According to PBEsol, orthorhombic Li2MgI4 (No. 65) has a me* of 0.43 m_0.
According to r2SCAN, WCu5Al4 (P4/mmm) has a formation energy from the elements of -0.08 eV atom⁻¹.
According to r²SCAN+D3(BJ), GaBrI2 (Cm) (remark: without LO-TO splitting) has a top zone-centre optical mode of 299 cm^-1.
According to PET-MAD-S 1.6 (machine-learned potential), orthorhombic Ti3Ru (No. 71) ((001) biaxial strain, ε = -1%) has a strain-induced change in total energy of 2.735 meV atom⁻¹ and an avg. in-plane stress (+ = tension) of -2.745 GPa.
According to HISS, monoclinic Ba2O2Te (No. 12) has a me* of 0.42 m_0.
At the AM05 level, tetragonal CdP2 (No. 98) shows an atomic volume of 21.6 Å³/atom. When CdP2 (Pna21) is measured, the volume is 23.07 Å³/atom (diffraction).
At the r²SCAN+SOC level, orthorhombic Zn3Si (No. 65) (lattice fixed to that of Cu3Si) (remark: doubtful) shows an average vF of 14.02 10⁵ m/s.
At the r2SCAN level, monoclinic Na2HOCl (No. 11) shows a theoretical density of 2.170 g/cc, an average nearest-neighbour interatomic distance of 1.855 Å, a unit cell dimension b of 3.634 Å, a c-axis lattice parameter of 7.265 Å and an avg. distance from Cl to its 2 NNs of 2.705 Å.
At the HSE06 level, rhombohedral BaIr2Ru (No. 160) shows an average DOS within approximately ±0.2 eV of the Fermi level of 0.865 states/eV per atom and an average vF of 3.606 10⁵ m/s.
According to HSE06, cubic PdSi2 (No. 225) has a theoretical VBM–CBM gap of 0.00 eV.
According to r²SCAN+D4, Ca2ZnO3 (P-3m1) has a directional harmonic mean hole mass ⟨1/mh*⟩⁻¹ of 0.922 m_0.
According to PBEsol+D3(BJ), orthorhombic Mg4Bi2AsPO12 (No. 38) (remark: doubtful: it includes the strain energy of another functional's geometry) has a Mg2BiPO6–Mg2BiAsO6 mixing energy (Cmcm endmembers as reference) of 2.698 meV atom⁻¹.
According to PBEsol+U, hexagonal BaZnOSe (No. 186) has a me* of 0.20 m_0.
At the revTPSS level, tetragonal PtS shows an atomic volume of 18.6 Å³/atom. Measurements on PtS (P42/mmc) find a volume of 18.36 Å³/atom (diffraction).
At the HSE06 level, tetragonal BeZnGe2As4 (No. 121) (lattice fixed to that of BeZnSn2As4) shows a theoretical Eg (direct) of 0.242 eV.
At the rVV10 level, monoclinic CoNi3F4Br4 (No. 8) (remark: not the ground state) shows a highest zone-center phonon frequency of the computed cell of 353.8 cm^-1, a largest local magnetic moment (spin contribution) of 2.522 μB and a CoFBr–NiFBr mixing energy (P21/m endmembers as reference) of 3.653 meV atom⁻¹.